With r2SCAN meta-GGA, we obtain for a (100) film of NbWGe2Si2 (about 12 Å thick (on the ordered crystal's own axes), with Pt for the outermost Ge) a vacuum work function of 4.78 eV.
With DFT-LDA, we obtain for the (100) face of CuBiSeO (P4/nmm) (film 3.9 angstroms in thickness) a calculated band gap E_g of 0.36 eV. Measurements on CuBiSeO (P4/nmm) find an optical gap of 0.8 eV (at room temperature, by diffuse reflectance, on a powder).
With DFT (PBE), we obtain for cubic perovskite barium ruthenium trioxide a near-Fermi-level density of states (DOS, window half-width ≈ 0.4 eV) of 0.572 states/eV per atom, a spin polarization P close to the Fermi level of -3.01 %, a Hill-averaged shear modulus G_H of 84.22 GPa, a polycrystalline Young's modulus (Hill) of 213.3 GPa, a C11 of 265.4 GPa and a C12 of 95.52 GPa.
Calculations on the (112̄0) face of AlBN₂ (P3m1) (film 8.6 angstroms in thickness) with PBE0@PBE yield an electron affinity χ of 1.77 eV.